Calculated properties

HSE06 run on TmInSnBr6 (P312) (remark: 4f levels left out) finished: computed minimum direct energy gap = 3.56 eV, bandgap calculated with spin–orbit coupling (SOC) = 3.37 eV, computed lowest direct bandgap including spin-orbit interaction = 3.51 eV
HSE06 run on triclinic C28H28Cl6Fe2N4O2S2 (P-1, No. 2) finished: computed minimum direct energy gap = 3.78 eV, bandgap calculated with spin–orbit coupling (SOC) = 3.76 eV
HSE06 run on orthorhombic KNiPaS3 (Cmcm, No. 63) finished: computed minimum direct energy gap = 1.54 eV, bandgap calculated with spin–orbit coupling (SOC) = 1.46 eV, computed lowest direct bandgap including spin-orbit interaction = 1.46 eV
GW (G₀W₀@r²SCAN) run on hexagonal Sr2Zn2Sb2O (P63/mmc, No. 194) finished: computed minimum direct energy gap = 1.85 eV, Z factor at the valence band edge = 0.78, quasiparticle residue at the bottom of the conduction band = 0.79, bandgap calculated with spin–orbit coupling (SOC) = 1.14 eV, computed lowest direct bandgap including spin-orbit interaction = 1.65 eV
HSE06 run on triclinic C22H24Eu2O16 (P-1, No. 2) finished: computed minimum direct energy gap = 2.54 eV
HSE06 run on tetragonal VF4 (I4/mmm, No. 139) finished: computed minimum direct energy gap = 3.87 eV
r2SCAN run on hexagonal Rb4P2O7 (P63/mmc, No. 194) finished: computed minimum direct energy gap = 4.37 eV
r²SCAN+rVV10 run on rhombohedral LiSc2PaSe6 (R3, No. 146) finished: computed minimum direct energy gap = 1.78 eV, bandgap calculated with spin–orbit coupling (SOC) = 1.62 eV
r2SCAN run on hexagonal PbCdOS (P63mc, No. 186) finished: computed minimum direct energy gap = 2.31 eV, bandgap calculated with spin–orbit coupling (SOC) = 1.95 eV
r²SCAN+rVV10 run on tetragonal Rb2CuCl7 (I4/mmm, No. 139) finished: computed minimum direct energy gap = 0.94 eV
HSE06 run on orthorhombic MgThN2 (Pnma, No. 62) finished: computed minimum direct energy gap = 1.25 eV, bandgap calculated with spin–orbit coupling (SOC) = 1.13 eV, computed lowest direct bandgap including spin-orbit interaction = 1.23 eV
HSE06 run on orthorhombic ZnPt(NH3)4(C2O4)2·4H2O (Immm, No. 71) finished: computed minimum direct energy gap = 4.75 eV, bandgap calculated with spin–orbit coupling (SOC) = 4.40 eV, computed lowest direct bandgap including spin-orbit interaction = 4.45 eV
HSE06 run on Na2YHgF8 (P-1) finished: computed minimum direct energy gap = 2.23 eV, bandgap calculated with spin–orbit coupling (SOC) = 2.10 eV
GW (G₀W₀@r²SCAN) run on Na3WO4Cl (P4/nmm) finished: computed minimum direct energy gap = 7.73 eV, Z factor at the valence band edge = 0.78, quasiparticle residue at the bottom of the conduction band = 0.86, bandgap calculated with spin–orbit coupling (SOC) = 7.70 eV, computed lowest direct bandgap including spin-orbit interaction = 7.72 eV
r²SCAN+rVV10 run on triclinic RbCuScBr6 (P1, No. 1) finished: computed minimum direct energy gap = 0.93 eV
HSE06 run on monoclinic C10H8Br2CdCl2N2 (P21/c, No. 14) finished: computed minimum direct energy gap = 4.71 eV, bandgap calculated with spin–orbit coupling (SOC) = 4.66 eV
HSE06 run on triclinic BiAuS2 (P1, No. 1) finished: computed minimum direct energy gap = 1.92 eV, bandgap calculated with spin–orbit coupling (SOC) = 0.93 eV, computed lowest direct bandgap including spin-orbit interaction = 1.33 eV
HSE06 run on Rb2TiW3O12 (C2) finished: computed minimum direct energy gap = 4.34 eV, bandgap calculated with spin–orbit coupling (SOC) = 4.23 eV, computed lowest direct bandgap including spin-orbit interaction = 4.31 eV
HSE06 run on triclinic FrKH4 (P1, No. 1) finished: computed minimum direct energy gap = 3.86 eV, bandgap calculated with spin–orbit coupling (SOC) = 3.73 eV, computed lowest direct bandgap including spin-orbit interaction = 3.85 eV
HSE06 run on CsCr3S3 (P63/m) finished: computed minimum direct energy gap = 1.87 eV
HSE06 run on monoclinic CdMnH2F8 (C2/m, No. 12) finished: computed minimum direct energy gap = 5.26 eV
r2SCAN run on KCoUN3 (P21/m) finished: computed minimum direct energy gap = 0.40 eV, bandgap calculated with spin–orbit coupling (SOC) = 0.31 eV
HSE06 run on orthorhombic CaAg2O4 (Pbcm, No. 57) finished: computed minimum direct energy gap = 2.29 eV, bandgap calculated with spin–orbit coupling (SOC) = 2.21 eV
HSE06 run on cubic PuZrF6 (Fm-3m, No. 225) finished: computed minimum direct energy gap = 0.66 eV
HSE06 run on tetragonal SrCe2PN5 (I4/mcm, No. 140) finished: computed minimum direct energy gap = 1.63 eV, bandgap calculated with spin–orbit coupling (SOC) = 1.44 eV
HSE06 run on tetragonal LiRuCl2F4 (P-421m, No. 113) finished: computed minimum direct energy gap = 2.21 eV
HSE06 run on orthorhombic Sr2SiS4 (Ama2, No. 40) finished: computed minimum direct energy gap = 4.43 eV, bandgap calculated with spin–orbit coupling (SOC) = 4.41 eV; vs lab value: Sr2SiS4 (P21/m): optical gap = 4.35 eV (roughly, the onset of absorption, at an unstated temperature, by diffuse reflectance, on a powder)
r²SCAN+U run on rhombohedral Ca2TbUO6 (R3, No. 146) (remark: 4f levels left out) finished: computed minimum direct energy gap = 2.76 eV, bandgap calculated with spin–orbit coupling (SOC) = 2.41 eV
HSE06 run on monoclinic Na3BiPu2Se6 (C2/m, No. 12) finished: computed minimum direct energy gap = 2.67 eV
HSE06 run on monoclinic AgScSn2Te4 (P2/m, No. 10) finished: computed minimum direct energy gap = 0.39 eV, bandgap calculated with spin–orbit coupling (SOC) = 0.06 eV, computed lowest direct bandgap including spin-orbit interaction = 0.27 eV
HSE06 run on Tl2CrS3 (C2/c) finished: computed minimum direct energy gap = 0.79 eV, bandgap calculated with spin–orbit coupling (SOC) = 0.68 eV
HSE06 run on tetragonal ordered Mg0.25Hg0.5Cd0.25Se (I-42m, No. 121) finished: computed minimum direct energy gap = 1.13 eV, bandgap calculated with spin–orbit coupling (SOC) = 1.01 eV, computed lowest direct bandgap including spin-orbit interaction = 1.01 eV